Calculated properties

HfVGa, (100)-oriented film, film thickness ~9 Å, plane indexed on the ordered lattice, In replacing the outermost Ga atoms | DFT-HSE06 | electron work function 4.15 eV
TiHfTaSe6 (space group P1), neutral Se vacancy (next to 2 Hf and 1 Ta), 36-atom cell, from the pure elements | rVV10 | formation energy 2.51 eV
rock-salt potassium bromide (space group Fm-3m, no. 225), (001) facet, film thickness 9.8 Å | DFT (LDA) | computed minimum direct band gap 4.119 eV; vs experiment: bulk KBr (rock salt, Fm-3m): band gap = 7.4 eV (mostly low-temperature values)
CsCl2 (space group I4/mmm, no. 139), neutral argon interstitial defect, 30-atom host supercell | GW (G₀W₀@r2SCAN) | computed largest energy gap near the Fermi level 4.964 eV | computed energy gap between occupied and unoccupied states 4.964 eV
Pt2PdCu3 (space group P4/mmm, no. 123) | r2SCAN+SOC (remark: doubtful: it includes the strain energy of another functional's geometry) | heat of formation -0.13 eV/atom
Ca2HFBrCl (space group I212121, no. 24) | rVV10 | heat of formation -2.47 eV/atom
RuAl8 (space group I4/mmm), (110) surface, 11.9 Å film | PET-OMat-S (machine-learned potential) | E_surf 0.98 J/m^2
Zr2CoGa3 (space group P63/mmc, no. 194), (10-10) facet, film thickness 4.5 Å | MACE-MPA-0 (machine-learned potential) | E_surf 1.51 J/m^2
Zr6GeSb2 (space group P-62m, no. 189), (10-10) facet, film thickness 19.5 Å | r2SCAN+SOC | DOS within ~0.2 eV of E_F 0.622 states/eV per atom
C38-type manganese aluminum germanide | DFT-PBEsol | average volume per atom 14.4 A^3/atom; vs experiment: volume = 15.15 Å³/atom (diffraction)
molybdenum diphosphide (space group Cmc21, no. 36), fluorine substitutional on phosphorus (5-fold site), site fraction 1/24 | DFT-PBEsol | DOS within ~0.4 eV of E_F 0.314 states/eV per atom
Ba5Mg4In4 (space group C2/m, no. 12), (101) facet, film thickness 14.1 Å | AM05 | electron work function 1.33 eV
BaMnWO6 (space group P312, no. 149), (11-20) facet, film thickness 10.2 Å | DFT-HSE06 | net magnetization 0.33 μ_B/atom
AlTiSiN (space group P63mc), (10-10) surface, 9.8 Å film | SOGGA (remark: doubtful: a label or description may not fit the structure that was computed) | electron work function 3.74 eV
YScGa2N4 (space group P2/m) | DFT-r2SCAN | lattice parameter a 5.367 angstrom | lattice constant b 3.201 angstrom | unit cell dimension c 5.543 angstrom
Y3PBi2 (space group P-3m1), (10-10) surface, 10.9 Å film | DFT-PBEsol | E_surf 1.34 J/m^2